DFT results

HgZnSe2 (space group P3m1) by r2SCAN meta-GGA => V/N 26.1 Å³/atom
RbLi4La (space group P6/mmm), -2% uniaxial strain along [0001] by DFT (PBEsol) => V/N 34.4 Å³/atom
2H-SiC (space group P63mc), +0.75% biaxial strain in the (0001) plane by PET-OMat-S (machine-learned potential) => V/N 10.6 Å³/atom; vs lab value: unstrained SiC (P63mc): volume 10.34 Å³/atom (diffraction)
Li2NbSe2 (space group P-4m2), +1.6% biaxial strain in the (001) plane by MACE-MPA-0 (machine-learned potential) (remark: doubtful: it relaxed to a cell whose proportions differ from the given one's by over 8%) => V/N 20.9 Å³/atom
InGaAl2Se6 (space group R3) by DFT (PBE) => V/N 22.7 Å³/atom
KSnSb (space group P6_3mc) by MS2 => V/N 36.2 Å³/atom; vs lab value: volume 35.89 Å³/atom (diffraction)
SnSiGe2 (space group P3m1), -0.75% biaxial strain in the (0001) plane by PET-OMat-S (machine-learned potential) => V/N 25.5 Å³/atom
Ho2NiAs2 (space group P6_3/mmc) by DFT (PBE) => V/N 20.5 Å³/atom
Hf2SSe3 (space group P-3m1), P-3m1 order with 25% unlike pairs by PET-MAD-S 1.6+D3(BJ) (machine-learned potential) => V/N 24.4 Å³/atom
Si5C4Ge (space group R3m) by DFT (PBEsol) (remark: doubtful: the cell's symmetry or starting geometry may have kept it from a lower structure) => V/N 12.0 Å³/atom
SnZr2GeO8 (space group P-4m2) by MACE-MPA-0 (machine-learned potential) => V/N 11.4 Å³/atom
Rb2SnO2 (space group P2_12_12_1), -1.5% biaxial strain in the (001) plane by PET-OMat-S+D3(BJ) (machine-learned potential) => V/N 23.5 Å³/atom; vs lab value: unstrained Rb2SnO2 (P212121): volume 24.10 Å³/atom (diffraction)
ZnSnN2 (space group P-6m2) by rVV10 => V/N 15.8 Å³/atom
Pb3Ge5 (space group Pmm2) by r2SCAN meta-GGA => V/N 29.4 Å³/atom
full-Heusler Co2FeAl, +1% uniaxial strain along [001] by DFT (PBE) => V/N 11.7 Å³/atom
L10 NiPd by PET-OMat-S (machine-learned potential) => V/N 13.2 Å³/atom
Cd5SSe2Te2 (space group R3m), +1% uniaxial strain along [0001] by Stillinger-Weber (force field) => V/N 29.6 Å³/atom
PtCrO2 (space group C2/m) by r2SCAN meta-GGA => V/N 11.2 Å³/atom
MgRuPBi (space group R3m) by DFT (PBE) => V/N 22.1 Å³/atom
Ga2AlInO6 (space group R3), -3% biaxial strain in the (0001) plane by PET-OMat-S (machine-learned potential) => V/N 10.0 Å³/atom
ScGaO3 (space group P6_3/mmc), +1.2% biaxial strain in the (11-20) plane by DFT-LDA => V/N 10.9 Å³/atom
SrAgOF (space group P4/nmm) by PET-OMat-S (machine-learned potential) => V/N 16.0 Å³/atom
HfSSe (space group C2/m), at 4.5 GPa by PBE+D3(BJ) => V/N 20.9 Å³/atom
Ta2Nb3C5 (space group R-3m) by PET-OMat-S (machine-learned potential) => V/N 11.4 Å³/atom
Cd6Sb3As (space group R-3m) by DFT (PBEsol) => V/N 28.8 Å³/atom
ferroelectric LiNbO3 (space group R3c), +1.5% biaxial strain in the (0001) plane by RPBE => V/N 11.7 Å³/atom; vs lab value: unstrained LiNbO3 (R3c): volume 10.62 Å³/atom (293 K, diffraction)
hexagonal GaS, -1.5% biaxial strain in the (0001) plane by MACE-MPA-0+D3(BJ) (machine-learned potential) => V/N 21.4 Å³/atom; vs lab value: unstrained GaS (P63/mmc): volume 21.57 Å³/atom (diffraction)
RbC8 (space group P6/mmm), +1% biaxial strain in the (0001) plane by DFT (PBEsol) => V/N 13.3 Å³/atom
LaAlTe3 (space group P3m1) by MACE-MPA-0+D3(BJ) (machine-learned potential) => V/N 34.7 Å³/atom
CsHSO4 (space group P21/c), -0.8% uniaxial strain along [100] by DFT (PBEsol) => V/N 16.2 Å³/atom; vs lab value: unstrained CsHSO4 (P21/c): volume 16.35 Å³/atom (diffraction)
delta′-Ti2N (space group I41/amd) by PET-MAD-S 1.6 (machine-learned potential) => V/N 12.6 Å³/atom; vs lab value: volume 12.58 Å³/atom (diffraction)
6H-GeC, started as P63mc (form 1) by PET-MAD-S 1.6+D3(BJ) (machine-learned potential) => V/N 11.8 Å³/atom